DFT results

potassium gold tin sulfide K<sub>2</sub>Au<sub>2</sub>SnS<sub>4</sub> (P-1)
functional: vdW-DF-cx
unit cell dimension a: 7.217 Å
lattice constant b: 8.194 Å
unit-cell edge length c: 9.116 Å
interaxial angle alpha: 72.09 deg
angle β between lattice vectors a and c: 82.77 deg
angle between the a and b axes: 69.21 deg

monoclinic Ag<sub>3</sub>VO<sub>4</sub>
functional: optB88-vdW
unit cell dimension a: 10.151 Å
lattice constant b: 5.044 Å
unit-cell edge length c: 10.193 Å
angle β between lattice vectors a and c: 115.60 deg
experiment: a = 10.188, b = 4.975, c = 10.201 Å (single crystal, 153 K, single-crystal X-ray diffraction, on the paper's own axes)